First-principles data

* La$_2$OS$_2$ in P4/nmm: HSE06+D3(BJ) lowest optical phonon at the zone centre (negative if imaginary) -26.65 cm⁻¹
* wurtzite mercury sulfide in P6$_3$mc: Stillinger-Weber (force field) volume 25.1 Å³ per atom; vs experiment: HgS (F-43m): volume 25.05 Å³/atom (diffraction)
* TaMnPt6 in P4/mmm: PET-OMat-S (machine-learned potential) bulk modulus 225 GPa
* C$_8$H$_7$BrO$_2$ in P$\bar{1}$: DFT (LDA) calculated smallest direct gap 2.287 eV
* K$_2$CaMn$_2$Te$_4$ in Cm: DFT (r2SCAN) (remark: doubtful) hole mass (harmonic mean over directions) 0.722 m_e
* Rb4TeSSe4 in No. 8, +2.4% biaxial strain in the (100) plane: DD-RSH-CAM calculated smallest direct gap 2.358 eV
* Zr3SiO8 in I-42m: DFT (PBEsol) volume 10.6 Å³ per atom
* C$_6$H$_{18}$Cr$_2$N$_{12}$ in R$\bar{3}$, at 2 GPa: PBEsol+SOC magnetic moment 0.16 μB per atom
* C$_4$H$_6$Cl$_{10}$Si$_4$ in P$\bar{1}$: HSEsol calculated band gap 6.34 eV
* TiCrN in P4/nmm: DFT (PBEsol) (remark: without LO-TO splitting) highest zone-center phonon 641 cm⁻¹
* AgAu$_3$Bi$_4$O$_8$ in Imm2: DFT (PBEsol) calculated smallest direct gap 1.384 eV
* NiAs-type magnesium telluride in P6$_3$/mmc, (0001) biaxial strain, ε = +3%: TPSS calculated band gap 0.89 eV; vs experiment: unstrained MgTe (zincblende, F-43m): band gap 3.4 eV (direct, low temperature)
* FeCoPd$_4$Ni$_{10}$ in C2/m, +0.5% uniaxial deformation along [010]: hybrid DFT (HSE06) calculated band gap 0.00 eV
* ReNi$_7$ in Fm$\bar{3}$m: DFT (PBEsol) bulk modulus 254 GPa
* Bi4SSeTe4 in R3m: r2SCAN+rVV10 lattice constant a 4.289 Å, lattice constant c 60.97 Å, density 7.473 g/cm³, mean distance to the nearest neighbour 3.026 Å, shortest distance from S to its first shell of neighbours 3.013 Å, longest distance from S to its first shell of neighbours 3.023 Å
* Rb$_3$NiH$_6$ in Fm$\bar{3}$m: BLYP bulk modulus 17 GPa